Computed values

With PBEsol, we obtain for Au4B (space group R-3m) (-0.8% biaxial strain in the (0001) plane) a mean atomic volume of 16 Å³ per atom. Calculations on CdGeZn2O4 (space group P2/m) with WC yield a m$_e$* of 0.48 m₀. With r2SCAN, we obtain for MgY$_2$Ni$_9$ (space group No. 160) ((10$\bar{1}$0)-plane biaxial strain: -0.75%) a calculated bandgap of 0.0 eV. In experiments on HgBrI (alloy, Cmc21) at ambient pressure, the band gap is 2.7 eV (approximate absorption edge from UV-vis diffuse reflectance). Calculations on HgBrI (space group No. 36) (under 1 GPa) with DD-RSH-CAM yield a calculated E$_g$ (direct) of 3.648 eV and a median optical transition energy of 7.308 eV. Calculations on Sn$_2$Cr$_3$Te$_8$ (space group No. 12) with M06-SX yield a calculated bandgap of 0.0 eV. Calculations on CuGa$_2$Te$_4$ (space group No. 121) (relaxed from I$\bar{4}$2m) with r2SCAN yield a D(E) averaged from about 0.2 eV below to about 0.2 eV above E$_F$ of 0.484 states/eV per atom, a G$_H$ of 16.86 GPa, an aggregate Young's modulus Y (VRH) of 43.63 GPa, a C$_{11}$ of 51.47 GPa, a C$_{12}$ of 32.42 GPa and a C$_{13}$ of 25.08 GPa. With r2SCAN+rVV10, we obtain for TaPd$_3$Rh$_5$ (space group No. 44) (remark: doubtful: it includes the strain energy of another functional's geometry) a heat of formation of -0.2 eV atom⁻¹. With PBEsol, we obtain for Fe$_{12}$Mn$_3$Ni (space group No. 221) a C$_{44}$ of 153.5 GPa, a maximum local spin moment of 2.189 μ_B, a Poisson's ratio from the Hill-averaged bulk and shear moduli of 0.311, a longitudinal sound velocity v$_l$ (polycrystalline) of 6.383 km/s, a polycrystalline shear wave velocity of 3.343 km/s and a Debye characteristic temperature from elastic data of 503.9 K. With PBEsol, we obtain for Mn$_2$B (space group No. 140) ((001)-plane biaxial strain: -1.5%) a D(E) averaged from about 0.2 eV below to about 0.2 eV above E$_F$ of 0.860 states/eV per atom, a strain energy of 7.452 meV atom⁻¹ and an average in-plane stress (σ$_{xx}$ + σ$_{yy}$)/2 (tensile > 0) of -9.269 GPa. With r2SCAN, we obtain for Pt$_2$CoNiGe$_2$ (space group No. 115) (constrained to the Pt$_2$NiPdGe$_2$ lattice) a D(E) averaged from about 0.2 eV below to about 0.2 eV above E$_F$ of 0.467 states/eV per atom. Calculations on ZrTiZnGa (space group No. 119) ((001)-plane biaxial strain: -2.4%) with v2-sregTM yield a D(E) averaged from about 0.2 eV below to about 0.2 eV above E$_F$ of 0.780 states/eV per atom and a mean carrier speed at the Fermi energy of 3.512 10⁵ m/s. Calculations on Ca$_2$OsBiO$_6$ (space group No. 148) with HSE06 yield a calculated bandgap of 1.6 eV. Calculations on SbAlI$_6$ (space group No. 12) with HSE06+D3 yield a calculated E$_g$ (direct) of 2.896 eV. With optPBE-vdW, we obtain for NaRuBiSbO6 (space group R3) (+2.4% biaxial strain in the (0001) plane) a magnetic moment of 0.1 μB per atom. With r2SCAN+rVV10+SOC, we obtain for La$_3$Ni$_2$S$_6$ (space group No. 139) ((001)-plane biaxial strain: -1.2%) a mean atomic volume of 21 Å³ per atom. Experiment gives SrCu2O2 (I41/amd) a band gap of 3.3 eV. Calculations on SrCu$_2$O$_2$ (space group No. 141) with evGW0@r2SCAN yield a calculated bandgap of 2.7 eV. Calculations on C2H4Sb4 (space group P21/c) (+2% biaxial strain in the (010) plane) with r2SCAN+D3(BJ) yield an a-axis lattice constant of 3.694 Å, a unit-cell edge length b of 16.28 Å, a c of 12.58 Å, a ρ$_{calc}$ of 4.668 g/cm3, a mean NN distance of 1.910 Å and a minimum first-shell distance around C of 2.142 Å. Calculations on Sc4RhCu2In (space group R-3m) (at 16 GPa) with PET-OMat-S (machine-learned potential) yield a mean atomic volume of 16 Å³ per atom. With HSE06, we obtain for Mg$_2$Ni$_{10}$As$_3$P (space group No. 5) ((010)-plane biaxial strain: +3%) a mean atomic volume of 13 Å³ per atom. With r2SCAN, we obtain for ScNi$_5$In$_2$ (space group No. 139) a heat of formation of -0.2 eV atom⁻¹. With HSE06, we obtain for Ti$_2$ZrRuN$_4$ (space group No. 187) (constrained to the Ti$_2$MoRuN$_4$ lattice) a calculated bandgap of 0.0 eV. With HSE06, we obtain for Cd$_3$ZnHg$_2$O$_6$ (space group No. 12) (C2/m chemical order, 33% hetero-pairs) a calculated bandgap of 1.4 eV. Calculations on YNi$_2$Ga$_2$ (space group No. 70) with PBEsol yield a D(E) averaged from about 0.2 eV below to about 0.2 eV above E$_F$ of 0.706 states/eV per atom. Calculations on Zr4TiMg5 (space group P4/mmm) (-1% biaxial strain in the (001) plane) with HSE06 yield a D(E) averaged from about 0.2 eV below to about 0.2 eV above E$_F$ of 0.384 states/eV per atom. Calculations on Co$_6$InSb (space group No. 123) with SCAN+rVV10 (remark: doubtful: it includes the strain energy of another functional's geometry) yield a heat of formation of 0.2 eV atom⁻¹. With HSE06, we obtain for Ce$_2$CN$_2$O$_2$ (space group No. 164) a maximum local spin moment of 0.932 μ_B. Calculations on Ba$_2$Ga$_3$Al$_4$Ge (space group No. 115) with vdW-DF-cx yield a D(E) averaged from about 0.2 eV below to about 0.2 eV above E$_F$ of 0.228 states/eV per atom. Calculations on Mg$_2$CdZnS$_4$ (space group No. 8) (R3m ordered phase) with HSE06 yield a mean atomic volume of 23 Å³ per atom. Calculations on Rh$_3$NiAl$_6$ (space group No. 38) (under 12 GPa) with vdW-DF-C09 yield a D(E) averaged from about 0.2 eV below to about 0.2 eV above E$_F$ of 0.422 states/eV per atom. Calculations on Zn$_2$SnSiO$_6$ (space group No. 146) with HSE06+BSE yield a BSE refractive index at 589 nm of 1.998. With PBEsol, we obtain for InGaS2Se (space group Cm) a bulk modulus K of 29 GPa. With PBEsol, we obtain for Ti3NbNi2 (space group P4/mmm) a D(E) averaged from about 0.2 eV below to about 0.2 eV above E$_F$ of 1.294 states/eV per atom, a C$_{11}$ of 178.4 GPa, a C$_{12}$ of 186.1 GPa, a C$_{13}$ of 129.2 GPa, a C$_{33}$ of 185.1 GPa and a C$_{44}$ of 51.83 GPa.